DFT results

According to HSE06, Cu2MgSiS4 [Pmn2_1] has a largest Mg–ligand distance in the first coordination shell of 2.475 Å.

According to r²SCAN, In4NAs2Sb [P-4m2] has a D_calc of 5.931 g/cm^3, a mean distance to the closest neighbouring atom of 2.524 Å, a unit-cell parameter a of 4.226 Å, a unit-cell parameter c of 11.68 Å and an average distance from the N site to its 4 nearest neighbors of 2.317 Å.

According to LDA, GdSH [P4/nmm] has a computed energy gap of 0.0 eV.

At the PBEsol level, InHf2N [R-3m] (uniaxial [11-20] strain of +2%) shows an atomic volume of 17 Å³ per atom.

According to HSE06, Sr2CaPBi [P4/mmm] (at 3 GPa) has a unit-cell parameter a of 5.609 Å, a unit-cell parameter c of 5.300 Å, a D_calc of 4.534 g/cm^3, a mean distance to the closest neighbouring atom of 2.953 Å, a shortest Ca nearest-neighbour distance of 2.650 Å and a largest Ca–ligand distance in the first coordination shell of 2.650 Å.

At the HSE06 level, B2 CaO (at 6 GPa) shows a unit-cell parameter a of 2.870 Å, a D_calc of 3.940 g/cm^3, a mean distance to the closest neighbouring atom of 2.485 Å, a shortest Ca nearest-neighbour distance of 2.485 Å, a largest Ca–ligand distance in the first coordination shell of 2.485 Å and a change in cell volume of -4.519 %. Experiment gives CaO (lime, cubic, Fm-3m) at ambient pressure a density of 3.3 g/cm³.

According to r2SCAN+rVV10, GeClBr [C2/m] (at 4 GPa) has a largest Ge–ligand distance in the first coordination shell of 3.043 Å and a change in cell volume of -15.32 %.

At the PET-MAD-S 1.6+D3(BJ) (machine-learned potential) level, AsAt3 [R-3] shows a lowest zone-centre optic mode frequency (negative when imaginary) of 26.99 cm^-1.

At the SevenNet-l3i5 (machine-learned potential) level, Cu6LuSe8 [Fm-3m] shows an atomic volume of 26 Å³ per atom.

According to BEEF-vdW, TaRhCoZn [I-4m2] has a mean density of states in a window of roughly ±0.2 eV centred on EF of 0.389 states/eV per atom and an avg. Fermi velocity vF of 4.930 10⁵ m/s.

At the WC level, NiAl3 [Pmmm] shows a mean density of states in a window of roughly ±0.2 eV centred on EF of 0.405 states/eV per atom and an avg. Fermi velocity vF of 7.288 10⁵ m/s.

According to PET-OMat-S (machine-learned potential), ε-NbN [P6_3/mmc] (at 6 GPa) has an atomic volume of 11 Å³ per atom. As measured, NbN (Fm-3m) at ambient pressure has a volume of 10.52 Å³/atom (diffraction).

At the HISS level, Cu4RuTa [F-43m] shows an atomic volume of 13 Å³ per atom.

According to HSE12s, HgZn3MnZr [R3m] has a computed energy gap of 0.0 eV.

According to r2SCAN0, SrLiAs [P63/mmc] has an atomic volume of 24 Å³ per atom. When SrLiAs (Pnma) is measured, the volume is 23.13 Å³/atom (295 K, diffraction).

At the HSE06+D3(BJ) level, Ti2AsPSe8 [C2/m] ((001)-plane biaxial strain: -3.6%) shows a mean density of states in a window of roughly ±0.4 eV centred on EF of 0.231 states/eV per atom.

At the r2SCAN+D3(BJ) level, C14H16N2S6 [P-1] (at 4 GPa) (remark: doubtful) shows a hole effective mass (harmonic mean over directions) of 1.089 m₀.

At the PET-OMat-S (machine-learned potential) level, NiMo2Si2 [C2/m] shows an atomic volume of 13 Å³ per atom.

According to PBEsol, CuNd2O4 [I4/mmm] (at 6 GPa) has a mean density of states in a window of roughly ±0.2 eV centred on EF of 1.657 states/eV per atom, a spin polarisation of the electronic states near the Fermi level of 95.53 % and a largest atomic spin magnetic moment of 2.699 μB. When CuNd2O4 (I4/mmm) at ambient pressure is measured, the ordered moment is 1.3 μB (for Nd, 0.4 K, neutron diffraction).

At the SCAN level, GaNiPdMn [I-4m2] ((001)-plane biaxial strain: +2%) shows a computed energy gap of 0.0 eV.

According to PET-OMat-S (machine-learned potential), Sn13C [I-4m2] has a ΔEf of 0.3 eV/atom.

According to HSE06, Al7N2P2As3 [Cm] (lattice fixed to that of Ga7N2P2As3) has a computed energy gap of 1.6 eV.

According to HSE06, Cd2Mg2S3Se [Pmm2] has an atomic volume of 25 Å³ per atom.

According to r²SCAN, In3Cs3P2 [R-3m] has an atomic volume of 34 Å³ per atom.

At the PET-OMat-S+D3(BJ) (machine-learned potential) level, C8H6Se2 [P2_1/c] (remark: without LO-TO splitting) shows a highest optical phonon frequency at Γ of 3170 cm^-1.

According to r²SCAN, MgPb5Se3Te3 [P3m1] ((11-20)-plane biaxial strain: -3%) has an atomic volume of 30 Å³ per atom.

According to PET-OMAD-S (machine-learned potential), Si-III (uniaxial [110] strain of -1.5%) has an E(ε) − E(0) of 1.221 meV per atom and a uniaxial stress (tension positive) of -1.625 GPa.

According to r²SCAN, Sn2SiGe2 [R3m] ((0001)-plane biaxial strain: +1.2%) has a unit-cell parameter a of 4.280 Å, a unit-cell parameter c of 51.93 Å, a D_calc of 4.967 g/cm^3, a mean distance to the closest neighbouring atom of 2.549 Å, a shortest Si nearest-neighbour distance of 2.402 Å and a largest Si–ligand distance in the first coordination shell of 2.616 Å.

At the RPA@r2SCAN level, NiPtCoSi3 [Pmm2] (remark: doubtful: it includes the strain energy of another functional's geometry) shows a ΔEf of -0.2 eV/atom.

At the HSE06 level, LuCoGaO4 [Cm] (at 12 GPa) shows a computed energy gap of 3.1 eV.

According to HSE06, Na3PSe4 [Pmn2_1] has a computed energy gap of 3.0 eV.

According to HSEsol, Be2Hg2SeTe3 [P3m1] ((10-10)-plane biaxial strain: +0.8%) has a computed energy gap of 0.3 eV.